First-principles data

HSE06 run on pyrochlore calcium pyrotantalate, uniaxial strain ∥ [111]: -0.8% finished: unit-cell edge length a = 10.43 Å, mass density = 6.497 g/cm³, avg. NN distance rNN = 2.046 Å, shortest center-to-vertex distance in the Ta coordination polyhedron = 1.964 Å, d_max from Ta to its first coordination shell = 1.975 Å, average transverse strain = 0.177 %; vs measured: unstrained Ca2Ta2O7 (pyrochlore, Fd-3m): a = 10.42 Å
r2SCAN run on Cu4Ag2Al9 (C2/m), +1.5% uniaxial strain along [010] finished: unit-cell edge length a = 4.719 Å, unit-cell parameter b = 13.58 Å, lattice constant c = 6.917 Å, mass density = 5.351 g/cm³, avg. NN distance rNN = 2.625 Å, shortest center-to-vertex distance in the Cu coordination polyhedron = 2.574 Å
r2SCAN run on AgCuSnTe3 (P21/m), uniaxial strain ∥ [100]: +1.6% finished: unit-cell edge length a = 8.506 Å, unit-cell parameter b = 4.294 Å, lattice constant c = 8.840 Å, mass density = 6.940 g/cm³, avg. NN distance rNN = 2.790 Å, shortest center-to-vertex distance in the Sn coordination polyhedron = 2.993 Å
PBEsol run on Zr2Ni7 (C2/m) finished: unit-cell edge length a = 4.630 Å, unit-cell parameter b = 8.111 Å, lattice constant c = 6.208 Å, mass density = 8.791 g/cm³, avg. NN distance rNN = 2.433 Å, conventional unit cell angle β = 106.0 deg; vs measured: a = 4.698 Å (experimental cell quoted from ICSD 2778, on the paper's own axes)
r2SCAN run on NbAuAl (P63/mmc) finished: unit-cell edge length a = 4.438 Å, lattice constant c = 5.876 Å, mass density = 10.50 g/cm³, avg. NN distance rNN = 2.688 Å
r2SCAN run on TaSi5CGe5 (P3m1) finished: unit-cell edge length a = 3.760 Å, lattice constant c = 19.45 Å, mass density = 4.856 g/cm³, avg. NN distance rNN = 2.283 Å
r2SCAN run on LiNbPt2 (P4/mmm) finished: unit-cell edge length a = 2.878 Å, lattice constant c = 6.979 Å, mass density = 14.08 g/cm³, avg. NN distance rNN = 2.631 Å, shortest center-to-vertex distance in the Li coordination polyhedron = 2.579 Å, d_max from Li to its first coordination shell = 2.878 Å
r2SCAN run on Ti8FeCo3In4 (P1) finished: unit-cell edge length a = 6.176 Å, unit-cell parameter b = 6.443 Å, lattice constant c = 7.601 Å, mass density = 6.694 g/cm³, avg. NN distance rNN = 2.445 Å, shortest center-to-vertex distance in the In coordination polyhedron = 2.685 Å
PBEsol run on Cr3PtAu4 (P2/m) finished: unit-cell edge length a = 5.608 Å, unit-cell parameter b = 3.925 Å, lattice constant c = 5.632 Å, mass density = 15.26 g/cm³, avg. NN distance rNN = 2.769 Å, conventional unit cell angle β = 90.63 deg
PBEsol run on FePd4Ni4 (C2/m), ε_biax = -1% in the (100) plane finished: unit-cell edge length a = 8.177 Å, unit-cell parameter b = 3.694 Å, lattice constant c = 7.690 Å, mass density = 10.69 g/cm³, avg. NN distance rNN = 2.522 Å, shortest center-to-vertex distance in the Fe coordination polyhedron = 2.551 Å
r2SCAN run on CdHgSe2 (P4/mmm), at a pressure of 1 GPa finished: unit-cell edge length a = 3.998 Å, lattice constant c = 17.37 Å, mass density = 8.448 g/cm³, avg. NN distance rNN = 2.825 Å, shortest center-to-vertex distance in the Cd coordination polyhedron = 2.817 Å, d_max from Cd to its first coordination shell = 2.842 Å
r2SCAN run on Ta5Pd (P4/mmm) finished: unit-cell edge length a = 3.301 Å, lattice constant c = 9.670 Å, mass density = 15.94 g/cm³, avg. NN distance rNN = 2.827 Å
PBEsol run on Fe3CoSi4 (R3), +1.2% biaxial strain in the (0001) plane finished: unit-cell edge length a = 6.296 Å, lattice constant c = 7.594 Å, mass density = 6.474 g/cm³, avg. NN distance rNN = 2.275 Å, shortest center-to-vertex distance in the Fe coordination polyhedron = 2.279 Å, d_max from Fe to its first coordination shell = 2.741 Å
HSE06 run on Sn3Pb3STe5 (Cm), -0.8% biaxial strain in the (001) plane finished: unit-cell edge length a = 23.49 Å, unit-cell parameter b = 4.455 Å, lattice constant c = 7.827 Å, mass density = 7.062 g/cm³, avg. NN distance rNN = 2.986 Å, shortest center-to-vertex distance in the Sn coordination polyhedron = 2.627 Å
r2SCAN run on BaAu2Al2 (P4/nmm), at a pressure of 1 GPa finished: unit-cell edge length a = 4.600 Å, lattice constant c = 10.57 Å, mass density = 8.689 g/cm³, avg. NN distance rNN = 2.812 Å, shortest center-to-vertex distance in the Au coordination polyhedron = 2.628 Å, d_max from Au to its first coordination shell = 2.692 Å
HSE06 run on HfSnO4 (Cmmm) finished: unit-cell edge length a = 6.760 Å, unit-cell parameter b = 6.809 Å, lattice constant c = 3.190 Å, mass density = 8.169 g/cm³, avg. NN distance rNN = 2.067 Å